Calculated properties

VNbCN (P-6m2, hexagonal)
functional: r²SCAN
heat of formation: -0.71 eV per atom

3R beta-CuCNS
functional: DD-r2SCANH
calculated electronic band gap: 3.93 eV
observed: band gap 3.6 eV (beta, hexagonal (rhombohedral), powder, UV-visible absorption)